{"formula": "orthorhombic Ga₂BaB₂O₇", "sg": "Cmcm", "case": "-1.5% biaxial strain in the (001) plane", "xc": "r2SCAN", "energy relative to the unstrained cell [meV/atom]": 4.155, "mean in-plane stress, positive in tension [GPa]": -3.478}
{"formula": "tetragonal SnAgCs₂Br₅Cl", "sg": "I4mm", "xc": "HSE06", "remark": "without LO-TO splitting", "highest zone-center phonon frequency [cm-1]": 190}
{"formula": "rhombohedral AlSBr", "sg": "R3m", "xc": "PET-OMAD-S+D3(BJ) (machine-learned potential)", "volume [Å³/atom]": 23.2}
{"formula": "rhombohedral AgPtSr₂", "sg": "R3m", "xc": "rMS-RPBEl", "calculated band gap [eV]": 0.00}
{"formula": "orthorhombic NiIrZr₂", "sg": "Amm2", "xc": "GAM", "remark": "doubtful: it relaxed to a cell whose proportions differ from the given one's by over 8%", "volume [Å³/atom]": 17.8}
{"formula": "Cd2FeHgTe4", "sg": "Pmm2", "case": "+1.5% uniaxial strain along [010]", "xc": "HSE06", "longest distance from Hg to its first shell of neighbours [Å]": 2.848, "mean transverse strain [%]": -0.491}
{"formula": "rhombohedral Hg₅SSeTe₃", "sg": "R3m", "case": "+1.6% biaxial strain in the (0001) plane, other dimensions held", "xc": "r2SCAN", "energy relative to the unstrained cell [meV/atom]": 4.875, "mean in-plane stress, positive in tension [GPa]": 1.479}
{"formula": "monoclinic ZnPbMg₂Se₄", "sg": "Pm", "xc": "HSE06", "mean distance from the Se site to its first shell of neighbours [Å]": 2.632}
{"formula": "C54 TiGe₂", "case": "+3% uniaxial strain along [010]", "xc": "r2SCAN", "lattice constant a [Å]": 5.035, "lattice constant b [Å]": 8.881, "lattice constant c [Å]": 8.708, "density [g/cm³]": 6.588, "mean distance to the nearest neighbour [Å]": 2.616, "shortest distance from Ge to its first shell of neighbours [Å]": 2.616, "measured": "TiGe2 (Fddd): a = 8.611, b = 5.031, c = 8.789 Å (powder XRD, on the paper's own axes); unstrained TiGe2 (TiSi2 type, Fddd): density = 6.69 g/cm³ (X-ray)"}
{"formula": "tetragonal Cu₂RuV", "sg": "P4/mmm", "xc": "r²SCAN+SOC", "net magnetic moment [μB/atom]": 0.24}
{"formula": "trigonal Zr₄S₆SeTe", "sg": "P3m1", "case": "on the lattice of Pt4S6SeTe", "xc": "MS-B86bl", "density of states within about 0.4 eV of the Fermi level [states/eV per atom]": 0.229}
{"formula": "orthorhombic C₂N₂Te₃", "sg": "Pnma", "xc": "r²SCAN+D4", "mean electron effective mass [m_e]": 0.63}
{"formula": "cubic Pb₂Bi₂O₇", "sg": "Fd3̄m", "xc": "TM", "hole mass (harmonic mean over directions) [m_e]": 4.035}
{"formula": "V4GaS8", "sg": "F-43m", "case": "+1.5% biaxial strain in the (001) plane", "xc": "PET-OMAD-S (machine-learned potential)", "volume [Å³/atom]": 16.8, "measured": "unstrained V4GaS8 (F-43m): volume = 17.34 Å³/atom (diffraction)"}
{"formula": "orthorhombic Ru₃WZr₂Si₃", "sg": "Amm2", "case": "-3% biaxial strain in the (001) plane", "xc": "MACE-MPA-0 (machine-learned potential)", "energy relative to the unstrained cell [meV/atom]": 29.30, "mean in-plane stress, positive in tension [GPa]": -10.98}
{"formula": "CoNi4Cu4In3", "sg": "P3m1", "case": "at 3 GPa", "xc": "PBEsol", "calculated band gap [eV]": 0.00}